Calculated properties

Cu2SiS3 [Fdd2]
functional: HSE06
theoretical E_gap: 2.18 eV
experiment: Cu2SiS3 (Cc): band gap 2.56 eV (powder)

Cu7Ag [P-6m2]
functional: SevenNet-0 (machine-learned potential)
polycrystalline transverse sound velocity: 2.053 km s⁻¹
Debye temperature from elastic wave velocities: 296.1 K

Sr2Ni4AlGe3 [P-4m2]
functional: r2SCAN
density of states N(E) averaged over approximately E_F ± 0.4 eV: 0.663 states/eV per atom

Ga3Al2As4Sb [Cm]
functional: LDA
electron effective mass: 0.04 m0

Ba3VO6 [Cmc21], point defect Cs(Ba) (7-fold site), 16.7% Cs doping
functional: PBEsol
maximum local spin moment: 0.561 μ_B

ordered In0.5Ga0.5Sb [Pmc21], point defect Pb(In), 1 in every 8 substituted
functional: PBEsol
theoretical energy gap between occupied and unoccupied states: 0.000 eV

Cu2GeSTe2 [Imm2], (100) facet, 4.2 Å thick layer
functional: PBEsol
IP: 4.71 eV

Hf4PdGa [P4/mcc], point defect Ag(Pd), 1 in every 4 substituted
functional: HSE06
density of states N(E) averaged over approximately E_F ± 0.4 eV: 0.793 states/eV per atom

CoAgCu4 [P4mm], (110) surface, 5.5 Å film
functional: HSE06
remark: doubtful: it includes the strain energy of another functional's geometry
specific surface energy: 1.20 J/m²

VCu2 [P6/mmm], (10-11) facet, 10.0 Å thick layer
functional: r2SCAN
remark: doubtful
mean distance to the closest neighbouring atom: 2.308 Å
shortest interatomic contact: 2.041 Å

AuAg4In [P3m1], (11-20) facet, 5.9 Å thick layer
functional: r2SCAN
vacuum work function: 4.32 eV

Sc2Ru12P7 [P-6]
functional: PBEsol
density of states N(E) averaged over approximately E_F ± 0.4 eV: 0.529 states/eV per atom

In [I4/mmm], Bi substituting for In, 1 in 32
functional: r2SCAN
mean dopant-site bond length (CN = 12): 3.396 Å
change in cell volume per atom: 0.842 %

La2PdNi3As4 [P-4m2]
functional: PBEsol+DMFT
max. long-lived d moment (PM state): 0.135 μ_B
largest unscreened (instantaneous) d-shell local moment: 1.004 μ_B
quasiparticle mass renormalisation: 1.266

PtCu2 [P-3m1]
functional: TM
density of states N(E) averaged over approximately E_F ± 0.2 eV: 0.374 states/eV per atom

MgLaCu [P-62m], point defect V(La)^{0}, vs. pure elements, 27 atoms/cell
functional: vdW-DF-cx
remark: doubtful: it includes the strain energy of another functional's geometry
defect formation energy: 2.75 eV

pseudobrookite-type MgTi2O5
functional: DD-RSH-CAM
theoretical largest eigenvalue gap in the neighborhood of the Fermi level: 6.056 eV
theoretical energy gap between occupied and unoccupied states: 6.056 eV
experiment: band gap 3.4 eV (pseudobrookite)

IrB [Cmcm], (100) facet, 4.0 Å thick layer
functional: r2SCAN
theoretical E_gap: 0.00 eV

SrRhZn, (100)-oriented film, film thickness ~9 Å, plane indexed on the ordered lattice, Co replacing the outermost Rh atoms
functional: PBEsol
vacuum work function: 3.15 eV

Ti5Si3 [P63/mcm], point defect Zn(Si), 1 in every 18 substituted
functional: MGGAC
density of states N(E) averaged over approximately E_F ± 0.4 eV: 0.631 states/eV per atom

Pt5PdSe12 [C2/m], point defect Br(Se) (site 4 of 4), 1 in every 24 substituted
functional: HSE06+D3(BJ)
remark: doubtful: it includes the strain energy of another functional's geometry
substitutional energy: 0.35 eV

PtNi6Ge [P-6m2]
functional: PBEsol
density of states N(E) averaged over approximately E_F ± 0.4 eV: 1.445 states/eV per atom
spin polarization near the Fermi level: -21.01 %
maximum local spin moment: 0.303 μ_B

Au2Zn2In [I4/mmm]
functional: PET-OMat-S (machine-learned potential)
lowest zone-center optical phonon frequency (negative if imaginary): 51.17 cm^-1

In3Al2P4As [Imm2], (100) facet, 8.1 Å thick layer
functional: HSE06
theoretical minimum direct band gap: 2.260 eV

WTi3Mo2C6 [C2/m], (100) surface, 13.7 Å film
functional: vdW-DF3-opt2
remark: doubtful: it includes the strain energy of another functional's geometry
specific surface energy: 3.37 J/m²

Cu3Ag3O2 [P1]
functional: BEEF-vdW
density of states N(E) averaged over approximately E_F ± 0.4 eV: 0.316 states/eV per atom
E_mix (ref. Ag3O and Cu3O, both P-31m): 18.61 meV per atom

K2NaNbSe4 [I-42m], (100) surface, 15.9 Å film
functional: HSE06
remark: doubtful: the cells may differ in a second way, such as a distortion that only some of them made, so their differences needn't come from the stated change
IP: 6.20 eV

MoWTe4 [Pmn21]
functional: LDA
remark: doubtful: it includes the strain energy of another functional's geometry
formation energy: -0.18 eV atom⁻¹

Hf2Bi3Sb3 [Cm]
functional: HSE06
V/N: 26.0 Å^3/atom

CsKSiH6 [F-43m]
functional: HSE06
a-axis lattice constant: 8.255 Å
crystal density: 2.434 g/cc
mean distance to the closest neighbouring atom: 1.907 Å
shortest interatomic contact: 1.608 Å

Rb2CrF5 [P4/mmm]
functional: DD-r2SCANH
theoretical largest eigenvalue gap in the neighborhood of the Fermi level: 10.21 eV
theoretical energy gap between occupied and unoccupied states: 10.21 eV
maximum local spin moment: 2.607 μ_B

ScInCrF6 [C2], point defect F(i)^{0}, vs. pure elements, 27 atoms/cell
functional: r2SCAN
defect formation energy: -4.29 eV